Simulation summary

formula, space group, system, method, remark, result, experiment
SrNiAgGa, R3m, on the lattice of SrNiCuGa, r2SCAN meta-GGA, -, electronic density of states near the Fermi level (within about 0.2 eV) 0.510 states/eV per atom; average Fermi velocity 6.163 10⁵ m/s, -
iron pyrite (FeS2), -, under an applied pressure of 10 GPa, DFT (PBEsol), -, mean atomic volume 12.0 Å³ per atom, FeS2 (Pa-3) at ambient pressure: volume 13.24 Å³/atom (diffraction)
HfVInC, "P-3m1, trigonal", lattice fixed to that of TiVInC, r2SCAN meta-GGA, -, mean NN distance 2.287 Å; average distance from the Hf site to its 3 nearest neighbors 2.185 Å, -
CaPtSiGe2, "I4mm, tetragonal", -1.2% (110) biaxial strain, HISS, -, mean atomic volume 18.5 Å³ per atom, -
InB3P3Sb, "R3m, rhombohedral", -, r2SCAN meta-GGA, -, mean atomic volume 16.4 Å³ per atom, -
MnOsAl, "P4/nmm, tetragonal", "under uniaxial strain of +2% in the [100] direction, other dimensions fixed", optB88-vdW, -, electronic density of states near the Fermi level (within about 0.2 eV) 0.909 states/eV per atom, -
SrZnO2, "R-3m, rhombohedral", under an applied pressure of 12 GPa, DD-RSH-CAM, -, calculated minimum direct band gap 6.331 eV, "SrZnO2 (Pnma): band gap 3.95 eV (nanostructure, optical absorption edge)"
Cs4Br3I, "Cmmm, orthorhombic", -, LC-ωPBE, -, lowest optical-branch frequency at the BZ center (negative for an imaginary mode) 23.54 1/cm, -
PdP2O6, "Pmna, orthorhombic", uniaxial strain ε = +3% along [100], MACE-MPA-0 (machine-learned potential), -, mean atomic volume 15.4 Å³ per atom, unstrained PdP2O6 (Pmna): volume 13.41 Å³/atom (diffraction)
HfTiZr2N, Pmmm, -, DFT (PBEsol), -, "electronic density of states near the Fermi level (within about 0.4 eV) 0.928 states/eV per atom; maximum zone-centre phonon frequency ω_max of the modelled cell 560.4 1/cm; E_mix (ref. Hf2Zr2N and Ti2Zr2N, both P4/mmm) -3.010 meV atom⁻¹", -
Na2SnZrSe3S, "Pm, monoclinic", -, DFT (PBEsol), -, "polycrystalline shear modulus in the Voigt-Reuss-Hill approximation 26.04 GPa; isotropic Young's modulus in the Voigt–Reuss–Hill (VRH) scheme 64.28 GPa; maximum zone-centre phonon frequency ω_max of the modelled cell 251.1 1/cm; E_mix (ref. Na2SnZrSe4 and Na2SnZrS4, both P2/m) 2.063 meV atom⁻¹; Voigt-Reuss-Hill Poisson ratio ν_VRH 0.234; longitudinal wave velocity of the polycrystalline aggregate 4.030 km s⁻¹", -
CsRb2Ir3S6, "Cm, monoclinic", -1% (001) biaxial strain, DFT (PBEsol), without LO-TO splitting, highest optical phonon frequency at Γ 380 1/cm, -